First-principles data

Task: estimate the PBE+D3(BJ) result for Bi4S3Te3 (space group R3m) (+2% uniaxial strain along [1-100]) (remark: doubtful: the gap is so narrow that the bands may be inverted).
Answer: effective mass of electrons 0.29 mₑ

Task: estimate the GW (G₀W₀@PBE) result for ordered Ga0.5Al1.5O3 (space group R-3, No. 148).
Answer: computed smallest direct gap 7.085 eV
Measurements on Ga0.5Al1.5O3 (alloy, R-3c) find a band gap of 7.88 eV (film, XPS energy-loss onset).

Q: What does LDA give for ordered HfS0.5Se0.5Te (space group Cm, No. 8) (under biaxial strain of -3% in the (100) plane, other dimensions fixed)?
A: The computed band gap is 0.0 eV.

Task: estimate the MACE-MPA-0 (machine-learned potential) result for Hf2TiO6 (space group I4/mmm, No. 139) (pressurized to 8 GPa).
Answer: cell volume per atom 10 Å³ per atom

Task: estimate the PBEsol result for Ba2CuO2Cl (space group R-3m) (+2% biaxial strain in the (0001) plane).
Answer: strain component in the direction normal to (0001) -2.019 %

Task: estimate the PBEsol result for ordered CsSnCl1.5Br1.5 (space group P4mm, No. 99) ((110) biaxial strain, ε = -0.8%).
Answer: cell volume per atom 36 Å³ per atom

Task: estimate the LDA result for ordered HgSe0.5Te0.5 (space group R-3m, No. 166).
Answer: density of states within about 0.2 eV of the Fermi energy 0.549 states/eV per atom and ⟨v_F⟩ 6.983 10⁵ m/s

Task: estimate the PBEsol result for CuPt-type In0.5Ga0.5As (remark: without LO-TO splitting).
Answer: top zone-centre optical mode 245 cm⁻¹

Task: estimate the PBEsol result for ordered Sc0.5Al0.5N (space group Pna21, No. 33) ((100) biaxial strain, ε = -1.5%) (remark: doubtful).
Answer: hole effective mass (harmonic mean over directions) 0.707 mₑ

Task: estimate the PBEsol result for MgScSe2I (space group I-4m2, No. 119) (pressurized to 6 GPa).
Answer: cell volume per atom 26 Å³ per atom

Q: What does r²SCAN give for CoAgSi2 (space group Pmc21, No. 26) ((100) biaxial strain, ε = -1%)?
A: The density of states within about 0.2 eV of the Fermi energy is 0.341 states/eV per atom.

Q: What does vdW-DF give for HfSnS2Se2 (space group Pm, No. 6) (under biaxial strain of +2.4% in the (100) plane, other dimensions fixed) (remark: doubtful: so small a gap may close between the k-points)?
A: The computed band gap is 0.0 eV.

Task: estimate the PBE result for BaAl2PbO6 (space group R32, No. 155).
Answer: cell volume per atom 12 Å³ per atom

Q: What does r²SCAN give for ordered W0.5Mo0.5N (space group Pmm2, No. 25) (under uniaxial strain of +1.5% in the [010] direction)?
A: The distance from tungsten to the furthest atom in its first coordination sphere is 2.204 Å and the mean transverse strain ε_trans is -0.406 %.

Task: estimate the PBE result for Cu2OSe (space group P-6m2) (at 6 GPa).
Answer: net spin moment 0.1 Bohr magnetons per atom

Task: estimate the PET-OMat-S (machine-learned potential) result for B2 ScMg (space group Pm-3m, No. 221).
Answer: cell volume per atom 23 Å³ per atom

Q: What does PBE give for ZnNi2O4 (space group Imma, No. 74) (in the unit cell of ZnV2O4)?
A: The net spin moment is 0.0 Bohr magnetons per atom.

Q: What does LDA give for MgScGaO4 (space group R3m, No. 160) (under biaxial strain of +1.6% in the (0001) plane, other dimensions fixed)?
A: The effective mass of electrons is 0.40 mₑ.

Q: What does PET-OMat-S (machine-learned potential) give for B1 calcium monosulfide ((111) biaxial strain, ε = -1.2%) (remark: without LO-TO splitting)?
A: The top zone-centre optical mode is 225 cm⁻¹.
As measured, unstrained CaS (Fm-3m) has a highest zone-centre phonon of 229 cm⁻¹ (single crystal, infrared reflection).

Q: What does PBEsol give for ordered Ta0.25Nb0.75Sb (space group Pmm2, No. 25)?
A: The formation energy from the elements is -0.1 eV/atom.

Q: What does PBE give for ordered Hf0.25Zr0.25Ti0.5O2 (space group C2/m, No. 12) ([001] axis strained by -2.25%, remaining dimensions unchanged)?
A: The mean nearest-neighbour (NN) spacing is 1.985 Å, the minimum first-shell coordination distance d_min of Hf is 2.059 Å and the distance from hafnium to the furthest atom in its first coordination sphere is 2.086 Å.

Q: What does PBEsol give for argutite (germanium(IV) oxide) ([001] axis strained by +1.5%, remaining dimensions unchanged)?
A: The ΔE vs. the undeformed cell is 3.121 meV/atom and the uniaxial stress (tension positive) is 7.533 GPa.

Task: estimate the PBEsol result for fcc palladium.
Answer: single-crystal elastic constant C44 76.61 GPa, ν (Hill average) 0.382, longitudinal acoustic velocity (polycrystalline average) 4.757 km/s, isotropic aggregate V_S 2.080 km/s and Debye temperature (elastic) 286.6 K
In the lab, Pd (Fm-3m) shows a C44 of 72 GPa (cubic, single crystal, 298 K, adiabatic), a Poisson's ratio of 0.394 (fcc), a longitudinal speed of sound of 4540 m/s (fcc, 293 K), a transverse speed of sound of 2.005 km/s (cubic, 0 K) and a Debye temperature of 275 K (fcc, calorimetric, approximate).

Task: estimate the MACE-MPA-0+D3(BJ) (machine-learned potential) result for ordered AuCl0.5I0.5 (space group P4mm, No. 99) (remark: without LO-TO splitting).
Answer: top zone-centre optical mode 165 cm⁻¹